First-principles data

Fe3CoPtNi3 in No. 69, Cu substitutional on Ni (site 1 of 3), with 16.7% copper / PBEsol / density of states within about 0.4 eV of the Fermi level 0.923 states/eV per atom / spin polarisation near the Fermi level -40.71 % / largest spin moment on one atom 2.775 μB
LaRh6Ge3As in No. 187, Pb substitutional on Ge, on 1 of 9 sublattice sites / HSE06 / substitution energy 1.9 eV
BaRhB in P4/nmm / AM05 / density of states within about 0.4 eV of the Fermi level 0.599 states/eV per atom
TiAlN2 in No. 166, (11-20) surface, 5.8 Å slab / r2SCAN / density of states within about 0.2 eV of the Fermi level 0.395 states/eV per atom
CsRhSe2 in P-3m1, (11-20) surface, 5.8 Å film / vdW-DF2 / surface energy 0.4 J/m²
scheelite-type scandium orthovanadate in No. 88, neutral Sc vacancy, 24-atom simulation cell, with respect to the elemental phases / r2SCAN / defect formation energy 14.7 eV
Zr3AlO in No. 63, neutral Al self-interstitial, 30-atom simulation cell, with respect to the elemental phases / PBEsol / defect formation energy 3.3 eV
AgCu3Zn4 in P4/mmm, neutral Ag-on-Cu antisite (site 2 of 3), 32-atom cell / HSE06 / density of states within about 0.4 eV of the Fermi level 0.204 states/eV per atom
CrMnFeNi5 in No. 71 / PBEsol+DMFT / largest lasting moment of a d shell in the paramagnet 2.963 μB / largest instantaneous moment of a d shell 3.272 μB
AgCo4MnTe2Se6 in No. 160 / r2SCAN / energy of formation -0.3 eV per atom
Zr5GaSn3 in No. 193 / r2SCAN / lattice constant a 8.697 Å / lattice constant c 5.889 Å [measured: a = 8.66, c = 5.879 Å (diffraction)]
anticotunnite dimagnesium silicide, (010) surface, 6.3 Å slab / HSE06 / work function 4.4 eV